{"compound": "V2O5", "space_group": "P-1", "method": "EV93", "theoretical bandgap [eV]": 2.08, "experiment": "V2O5 (Pmmn): band gap = 2.06 eV (powder, diffuse reflectance)"}
{"compound": "AlN", "space_group": "R3m", "system": "under uniaxial strain of -1.6% in the [0001] direction", "method": "PET-OMat-S (machine-learned potential)", "average κL at room temperature [W m-1 K-1]": 204.5, "lattice thermal conductivity perpendicular to the c axis at room temperature [W m-1 K-1]": 225.9, "κl,avg (300 K, no isotope scattering) [W m-1 K-1]": 204.7, "experiment": "unstrained AlN (P63mc): thermal conductivity = 260 W/(m K) (ceramic, >99.8% purity); unstrained AlN (phase not stated): thermal conductivity = 266 W/(m K) (ceramic, 293 K, sintered 96 h at 1900 C with Y2O3, grain boundary phase eliminated, 0.04 wt% O, laser flash)"}